Simulation summary

r²SCAN gives Pa2N2Po in I4/mmm a mean atomic volume of 20.4 Å3/atom.
r²SCAN gives Cu8Zn3Si in P1 a mean atomic volume of 12.0 Å3/atom.
r²SCAN predicts that Li₅BiS₄ in Immm, No. 71 has a mean atomic volume of 19.1 Å3/atom.
r2SCAN+rVV10 gives C₁₀H₆OS₂ in P2₁2₁2₁, No. 19 a mean atomic volume of 11.6 Å3/atom.
r2SCAN+U predicts that UV₂O₆ in P4₂/mnm, No. 136 has a mean atomic volume of 11.6 Å3/atom.
r2SCAN+rVV10 predicts that Rb2P3 in Fmmm has a mean atomic volume of 31.2 Å3/atom. When Rb2P3 (Fmmm) is measured, the volume is 31.77 Å³/atom (diffraction).
r2SCAN+U predicts that NiAlF₅ in Immm, No. 71 has a mean atomic volume of 11.3 Å3/atom.
r²SCAN gives Ca₃AlGe₂ in Pnma, No. 62 a mean atomic volume of 26.0 Å3/atom.
r2SCAN+rVV10 gives MnSbS3 in Pnma a mean atomic volume of 20.8 Å3/atom.
r²SCAN predicts that HfAu6Al in C2/m has a mean atomic volume of 17.4 Å3/atom.
r2SCAN+rVV10 predicts that Ag₄CuCl₅ in R3m, No. 160 has a mean atomic volume of 23.5 Å3/atom.
r2SCAN+rVV10 gives C₄H₁₀N₂S in P2₁/c, No. 14 a mean atomic volume of 8.8 Å3/atom. In experiments on it, the volume is 9.21 Å³/atom (100 K, diffraction).
r2SCAN+rVV10 predicts that CsLa₃CBr₆ in C2/m, No. 12 has a mean atomic volume of 33.3 Å3/atom.
r²SCAN gives Li₂SnP₆O₁₈ in P1, No. 1 a mean atomic volume of 13.2 Å3/atom.
r2SCAN+rVV10 gives La₃PdN in P2/m, No. 10 a mean atomic volume of 24.8 Å3/atom.
r2SCAN+rVV10 gives (Br₅)(AsF₆) in C2/c, No. 15 a mean atomic volume of 24.6 Å3/atom.
r²SCAN gives Y8Sn5P in I-4 a mean atomic volume of 27.6 Å3/atom.
r²SCAN predicts that Cu₂PdGeS₄ in I4̄2m, No. 121 has a mean atomic volume of 18.6 Å3/atom.
r²SCAN gives Y₄MgCu₃ in Pmmm, No. 47 a mean atomic volume of 22.2 Å3/atom.
r²SCAN predicts that Ca₂LaSi₆ in P6/mmm, No. 191 has a mean atomic volume of 20.9 Å3/atom.
r2SCAN+rVV10 gives Cs₃Zr₂I₉ in P6₃/mmc, No. 194 a mean atomic volume of 42.3 Å3/atom. Experiment gives it a volume of 42.10 Å³/atom (diffraction).
r²SCAN gives V₁₅Pt in Pm3̄m, No. 221 a mean atomic volume of 13.4 Å3/atom.
r2SCAN+rVV10 predicts that SrEu2SbI3 in P4/mmm has a mean atomic volume of 40.2 Å3/atom.
r²SCAN predicts that ScVO2(SeO3)2 in P21/c has a mean atomic volume of 13.6 Å3/atom. Measurements on ScVO2(SeO3)2 (P21/c) find a volume of 14.49 Å³/atom (298 K, diffraction).
r²SCAN predicts that LaMg3Ag2 in P6/mmm has a mean atomic volume of 23.3 Å3/atom.
r²SCAN gives Y3In2Ga2 in C2/m a mean atomic volume of 25.0 Å3/atom.
r²SCAN gives La₂Au₃Sb in Pmm2, No. 25 a mean atomic volume of 25.8 Å3/atom.
r2SCAN+rVV10 predicts that SrCa₂P in R3̄m, No. 166 has a mean atomic volume of 39.5 Å3/atom.
r²SCAN gives SrMg₂MnSe₄ in Cmcm, No. 63 a mean atomic volume of 23.7 Å3/atom.
r²SCAN predicts that ScRu₄Ge₃ in I4/mmm, No. 139 has a mean atomic volume of 14.0 Å3/atom.
r²SCAN predicts that Ba₂AgAu₃Sn₄ in P4̄m2, No. 115 has a mean atomic volume of 26.4 Å3/atom.
r²SCAN predicts that SrCaPdO₃ in Imm2, No. 44 has a mean atomic volume of 14.1 Å3/atom.